We ran PBE0@PBE on In2SeS (R3m) and found that its calculated band gap E_g is 1.76 eV.
We ran PBEsol on a scheelite-type silver perrhenate(001) slab (film thickness 8.5 Å) and found that its calculated band gap E_g is 1.73 eV.
We ran HSE06@PBE on a nanosheet of HfSSe (P21/m) (layer number N = 1) and found that its calculated band gap E_g is 1.71 eV.
When TiRuV4W2O20 (Pm) is calculated with PBEsol (remark: doubtful: the gap is so narrow that the bands may be crossed or inverted), the calculated band gap E_g is 0.12 eV.
We ran PBEsol on ScInN2 (P2/m) and found that its calculated band gap E_g is 1.55 eV.
We ran HSE06 on beta-silicon nitride and found that its calculated band gap E_g is 5.67 eV. Experiment gives Si3N4 (amorphous) a band gap of 5.0 eV (approximate value).
When Mg5HgSTeSe4 (Cm) is calculated with HSE06@PBE, the calculated band gap E_g is 2.24 eV.
When a monoclinic zirconia(010) slab (P21/c) (film thickness 7.8 Å) is calculated with PBEsol, the calculated band gap E_g is 2.12 eV. As measured, bulk ZrO2 (P21/c) has a band gap of 5.3 eV.